| Formula | Space group | System | experiment | Method | Result |
|---|---|---|---|---|---|
| lithium iodide | Fm-3m | - | optical gap = 5.94 eV (lowest exciton peak) | PBE0@PBE | calculated band gap Eg 5.96 eV |
| AlB2-type TaB2 | P6/mmm | -3.6% uniaxial strain along [11-20], other dimensions held | unstrained TaB2 (hexagonal, P6/mmm): resistivity = 37 μΩ cm | r²SCAN | electron-phonon resistivity at 300 K 9.7 micro-ohm cm |